Simulation summary

With MACE-MPA-0 (machine-learned potential), we obtain for LaLuO3 (P3m1, No. 156) (ε_biax = +1.5% in the (0001) plane, all other strains zero) an E_strain of 6.321 meV per atom and an avg. in-plane stress (+ = tension) of 4.500 GPa.
Calculations on Li3Fe2Si2O8 (Pc, No. 7) with DFT (r2SCAN) yield a net magnetic moment μ of 0.04 μ_B/atom.
With DFT (PBE), we obtain for Ta2H (C2/m, No. 12) a mean atomic volume of 12.9 Å3/atom.
With PET-MAD-S 1.6+D3(BJ) (machine-learned potential), we obtain for InAl2Sb3 (I-4m2) a mean atomic volume of 30.7 Å3/atom.
Calculations on O1-LiTiS2 with DFT (LDA) yield a mean atomic volume of 14.8 Å3/atom. In the lab, it shows a volume of 16.03 Å³/atom (diffraction).
With PBE0@PBE, we obtain for CsHgSbSe3 (Cmc21, No. 36) a calculated E_gap of 2.22 eV. In experiments on CsHgSbSe3 (Cmcm), the band gap is 1.6 eV (powder, diffuse reflectance).
Calculations on Sn3PbSeS3 (Immm, No. 71) with SevenNet-l3i5 (machine-learned potential) yield a polycrystalline shear wave velocity of 1.962 km/s and a θ_D^el of 220.2 K.
Calculations on Fe3CoPd3Ni5 (Pmm2, No. 25) with DFT (PBE) yield a DOS within ~0.4 eV of E_F of 0.838 states/eV per atom, a spin polarisation in the vicinity of the Fermi level of -62.51 % and a maximum spin magnetic moment on a single atom of 3.086 μB.
With PBEsol+D3(BJ), we obtain for ordered Ba0.5Sr0.5Au5 (P6/mmm, No. 191) (under uniaxial strain of +1.6% in the [0001] direction, other dimensions fixed) (remark: doubtful: it includes the strain energy of another functional's geometry) an E_strain of 11.42 meV per atom.
Calculations on Pb2ZnTe3 (I4/mmm, No. 139) (under 1 GPa pressure) with DFT (r2SCAN) yield a relative change in volume ΔV/V_0 of -2.487 %.
With DFT (r2SCAN), we obtain for ordered Hf0.5Zr1.5Au3In3 (I-42m, No. 121) (ε_biax = -2.4% in the (001) plane, all other strains zero) (remark: doubtful) an E_strain of 20.65 meV per atom.
Calculations on ScYAl2O6 (P-3m1, No. 164) with SevenNet-0 (machine-learned potential) yield a bulk modulus B of 181 GPa.